Computed values

We ran r²SCAN+rVV10 on trigonal Zr2HfSe6 (P-3m1, No. 164) and found that its atomic volume is 25.5 Å³/atom.

When orthorhombic CuLiCO3 (Ibca, No. 73) is calculated with r2SCAN, the atomic volume is 10.6 Å³/atom.

We ran optB86b-vdW on orthorhombic PdNa2S2 (Cmc21, No. 36) and found that its atomic volume is 19.9 Å³/atom.

When monoclinic Ga15InGe8S8 (C2, No. 5) is calculated with r²SCANh, the atomic volume is 22.3 Å³/atom.

When trigonal SnNiTeO6 (P-31c, No. 163) is calculated with r²SCAN+U, the atomic volume is 11.0 Å³/atom.

We ran r²SCAN+U on monoclinic Nb8Co8CaSr15O48 (Cm, No. 8) and found that its atomic volume is 11.7 Å³/atom.

We ran HSE06 on trigonal Ag2CaTe2 (P-3m1, No. 164) and found that its atomic volume is 27.8 Å³/atom.

We ran r²SCAN+rVV10 on La4AuO4I3 (Amm2) and found that its atomic volume is 24.3 Å³/atom.

We ran r2SCAN on Ba5Ru2O9(O2) (C2/c) and found that its atomic volume is 15.5 Å³/atom.

We ran r²SCAN+rVV10 on Ca2FeRuSi2 (P-4m2) and found that its atomic volume is 19.1 Å³/atom.

When hexagonal CuSr (P63/mmc, No. 194) is calculated with vdW-DF-cx, the atomic volume is 30.1 Å³/atom.

Experimentally, TlAsSe2 (P21/c) has a volume of 27.29 Å³/atom (293 K, diffraction). When monoclinic TlAsSe2 (P21/c, No. 14) is calculated with r2SCAN, the atomic volume is 29.0 Å³/atom.

We ran r2SCAN on hexagonal lanthanum chloride and found that its atomic volume is 27.0 Å³/atom.

We ran r²SCAN+rVV10 on tetragonal ReTa5 (P4/mmm, No. 123) and found that its atomic volume is 17.2 Å³/atom.

We ran r²SCAN+rVV10 on rhombohedral Ga4HgAs4Se (R3m, No. 160) and found that its atomic volume is 23.6 Å³/atom.

We ran r²SCAN+rVV10 on cubic WBiBaKO6 (F-43m, No. 216) and found that its atomic volume is 15.2 Å³/atom.